Computed values

Compound	Symmetry	Case	Method	Cell volume per atom [Å³/atom]	experiment
tetragonal Ru₃Ni₃GeSi₅	P4mm, no. 99	-	optB86b-vdW	12.7	-
In4Ga3As6Sb	R3m	-	SevenNet-l3i5 (machine-learned potential)	28.0	-
rhombohedral Ca₄N₂BrI	R3̄m, no. 166	-	r2SCAN meta-GGA	21.7	-
orthorhombic BaAg₂SiSe₂Te₂	Fmm2, no. 42	+3% uniaxial strain parallel to [001]	HSE06 hybrid DFT	29.8	-
NaCl-type YbAs	-	-	r2SCAN meta-GGA	24.1	volume 23.12 Å³/atom (diffraction)
D03 Mn₃Ga	Fm3̄m, no. 225	under 4 GPa pressure	DFT (PBEsol)	11.2	-
rhombohedral PdPt₂Si₄	R3̄m, no. 166	-2.4% isotropic strain within the (0001) plane	r2SCAN meta-GGA	15.4	-
cubic Nb₃Sn	-	-	DFT (PBEsol)	18.2	volume 18.64 Å³/atom (diffraction)
Pb3HgTe4	P4/mmm	at 6 GPa	vdW-DF-cx	29.5	-
rhombohedral Ag₂O	R3̄m, no. 166	+2.4% isotropic strain within the (0001) plane	vdW-DF2	17.0	unstrained Ag2O (Pn-3m): volume 17.50 Å³/atom (diffraction)
tetragonal TaMoN	P4/nmm, no. 129	-	LAK	12.7	volume 12.34 Å³/atom (diffraction)
Ca3Cu2O5	Immm	-1% biaxial strain in the (010) plane	r2SCAN meta-GGA	12.0	-